DFT results

[LDA] Y₄AsSb₂Se in P2/m, No. 10: density of states within about 0.2 eV of the Fermi level = 0.234 states/eV per atom
[PBEsol] PbMoF6 in R-3m: magnetic moment = 0.25 μB/atom
[HSE06] HgCoC4N4Se4 in I-4, -0.8% biaxial strain in the (001) plane: strain normal to the (001) plane = 1.063 %
[r2SCAN] Ga6AlBN4As4 in P1, -1.5% biaxial strain in the (001) plane: volume = 15.2 Å³/atom
[EV93] CdBaH₄F₈ in F222, No. 22 (remark: doubtful): hole mass (harmonic mean over directions) = 5.522 m_e
[PET-OMAD-S (machine-learned potential)] 21H-SiC, -3% biaxial strain in the (0001) plane: energy relative to the unstrained cell = 35.02 meV/atom, mean in-plane stress, positive in tension = -19.03 GPa
[r²SCAN+SOC] AlGa₃BP₅ in R3m, No. 160: hole mass (harmonic mean over directions) = 0.267 m_e
[optPBE-vdW] Ca6Mg2CN in P4/mmm: volume = 26.3 Å³/atom
[PBEsol] TaAg5 in C2/m (remark: without LO-TO splitting): highest zone-center phonon = 181 cm-1
[MACE-MPA-0 (machine-learned potential)] PtGe6S2Se5 in C2/m, at 1 GPa: volume = 22.5 Å³/atom
[DD-RSH-CAM] C₅H₁₀N₂NiO₈ in P1̄, No. 2, at 4 GPa: theoretical band gap = 5.81 eV
[SevenNet-0 (machine-learned potential)] CdLi₂GeSe₂Te₂ in Fmm2, No. 42: shear modulus (Hill average) = 8.22 GPa, Young's modulus (Hill average) = 22.37 GPa, Poisson's ratio (Hill average) = 0.360, longitudinal speed of sound in a polycrystal = 2.906 km/s, transverse speed of sound in a polycrystal = 1.359 km/s, elastic Debye temperature = 149.1 K
[HSE06+D3] ZrSe₃ in P2₁/m, No. 11, -0.8% uniaxial strain along [001]: theoretical band gap = 1.10 eV [experiment: ZrSe3 (P21/m): optical gap = 1.1 eV (for indirect transitions, at room temperature, from a Tauc plot of absorption, on a single crystal)]
[r2SCAN] In₄NP₂As in C2, No. 5 (remark: doubtful: the gap is so narrow that the bands may be crossed or inverted): theoretical band gap = 0.03 eV
[HSE06] CdGa4Sb4S in R3m, +2.4% uniaxial strain along [11-20]: lattice constant a = 4.317 Å, lattice constant c = 52.42 Å, density = 5.281 g/cm³, mean distance to the nearest neighbour = 2.580 Å, shortest distance from Ga to its first shell of neighbours = 2.319 Å, longest distance from Ga to its first shell of neighbours = 2.667 Å
[OFR2] CrMgCl₆ in R3̄, No. 148: density of states within about 0.2 eV of the Fermi level = 0.499 states/eV per atom, spin polarisation near the Fermi level = 99.29 %, largest spin moment on one atom = 2.325 μB
[PET-MAD-S 1.6+D3(BJ) (machine-learned potential)] La3CuSiSe7 in P63: volume = 25.1 Å³/atom
[PBEsol] D022 NbAl3 in I4/mmm: lowest optical phonon at the zone centre (negative if imaginary) = 174.4 cm⁻¹
[r2SCAN] RuNiCuAl2 in P3m1, at 3 GPa (remark: doubtful: the average over energy may be far from the value at the Fermi level itself, and can even change the other way): density of states within about 0.2 eV of the Fermi level = 0.394 states/eV per atom
[r²SCAN+SOC] 1T-CrTe2 in P-3m1, on the lattice of NbTe2: theoretical band gap = 0.00 eV
[PBEsol] CoFe₁₄Mn in Cmmm, No. 65, -0.5% uniaxial strain along [100]: volume = 10.8 Å³/atom
[HSE06] TaNb₂SiGe₅ in C2, No. 5, -2.4% biaxial strain in the (001) plane: theoretical band gap = 0.00 eV
[HSE06] Sn₄Rh in P3₁21, No. 152, at 2 GPa: density of states within about 0.4 eV of the Fermi level = 0.244 states/eV per atom
[MS0] AlAgSiS₄ in I4̄, No. 82: theoretical smallest direct gap = 3.667 eV
[r²SCAN+D3(BJ)] C₅H₆N₂O₅ in P1̄, No. 2, +1.2% biaxial strain in the (001) plane: longest distance from C to its first shell of neighbours = 1.499 Å, strain normal to the (001) plane = -0.794 %
[MS1] C₂H₆O₆ in P2₁/c, No. 14: theoretical band gap = 4.28 eV
[r2SCAN] AlGaSTeSe in P1, No. 1, -1.5% biaxial strain in the (100) plane: longest distance from Ga to its first shell of neighbours = 2.656 Å, strain normal to the (100) plane = 0.550 %
[WC] Mg2Sc2Li in I4/mmm, +1% biaxial strain in the (100) plane: density of states within about 0.2 eV of the Fermi level = 1.061 states/eV per atom
[SOGGA11] CrAl₂TeO₈ in Cmmm, No. 65: theoretical band gap = 0.00 eV
[PBEsol] SrPb3Po4 in Pm-3m: theoretical smallest direct gap = 0.417 eV
[PBEsol] Cu₂BeGeTe₄ in I4̄, No. 82: formation energy = -0.11 eV/atom
[sX-LDA] Hg₂CaBaAs₂ in P3̄m1, No. 164: theoretical band gap = 0.00 eV